Computed values

We ran AM05 on thortveitite (Sc2Si2O7) and found that its atomic volume is 11.6 A^3/atom. As measured, it has a volume of 11.47 Å³/atom (diffraction).

We ran mBEEF on NaO3 (space group P21) (under 5 GPa) (remark: doubtful: the cell's symmetry or starting geometry may have kept it from a lower structure) and found that its D(E) averaged from about 0.2 eV below to about 0.2 eV above EF is 0.969 states/eV per atom.

We ran HSE06 on ordered NaIn0.5Ga0.5H2 (space group Amm2) (+1.6% [001] uniaxial strain) and found that its calculated band gap is 1.39 eV.

When ordered Hf0.5Zr0.5C (space group P4/mmm) is calculated with r²SCAN, the calculated band gap is 0.00 eV.

When Al5Ni2IrRu2 (space group P4mm) (+3% uniaxial deformation along [100], cell otherwise fixed) is calculated with r²SCAN, the electron-phonon coupling constant λ is 0.280 and the electron mean free path at 300 K is 12.06 nm.

When Al6P2AsSb3 (space group P3m1) is calculated with HSE06, the E_f is -0.41 eV atom⁻¹.

We ran GGA-PBEsol on ordered LiBeP0.5As0.5 (space group P-6m2) and found that its conduction-band effective mass is 0.25 m₀.

When ZnHg2 (space group P-3m1) is calculated with HSE06, the atomic volume is 21.6 A^3/atom.

We ran HSE06 on Ni2AuCu (space group P4/mmm) (remark: doubtful; without LO-TO splitting) and found that its highest phonon wavenumber at q = 0 (without LO–TO splitting) is 211 cm⁻¹.

When In2GaAlP3Sb (space group Cm) (-2% biaxial strain in the (001) plane) is calculated with GGA-PBEsol, the strain-induced change in total energy is 6.106 meV atom⁻¹ and the half-trace of the in-plane stress tensor (compression negative) is -2.021 GPa.

When AlPd2Mg2 (space group Immm) is calculated with EAM (force field) (remark: doubtful: it relaxed to a cell whose proportions differ from the given one's by over 8%; without LO-TO splitting), the highest phonon wavenumber at q = 0 (without LO–TO splitting) is 312 cm⁻¹.

When GaAlAsSb (space group Pmc21) is calculated with GGA-PBEsol, the shear sound speed (polycrystalline) is 2.660 km s⁻¹ and the Debye temperature (elastic) is 298.5 K.

When ScNaTe2 (space group R3m) is calculated with B1WC, the calculated band gap is 1.69 eV. When ScNaTe2 (R-3m) is measured, the band gap is 1.2 eV (powder, optical absorption).

When HfCu2STe2 (space group C2/m) is calculated with r²SCAN, the density ρ is 7.067 g/cm3, the average nearest-neighbor distance is 2.479 Å, the lattice constant a is 19.54 Å, the lattice constant b is 3.988 Å, the cell parameter along the c axis is 7.228 Å and the cell angle beta (conventional cell) is 98.42 degrees.

When Ga2O3 (space group P63/mmc) is calculated with PET-MAD-S 1.6 (machine-learned potential), the directionally averaged lattice thermal conductivity κL at 300 K is 6.606 W/(m K), the 300 K lattice thermal conductivity (LTC) transverse to the c axis is 6.509 W/(m K), the κL along the c axis at 300 K is 6.799 W/(m K) and the directionally averaged lattice thermal conductivity at 300 K without isotope scattering is 6.638 W/(m K). Experiment gives Ga2O3 (β, C2/m) a thermal conductivity of 21 W/(m K) and a thermal conductivity of 20 W/(m K).

We ran HSE06 on CaO (space group F-43m) (remark: doubtful: it includes the strain energy of another functional's geometry) and found that its E_f is -2.82 eV atom⁻¹. Measurements on CaO (Fm-3m) find a formation enthalpy of -636 kJ/mol (298 K).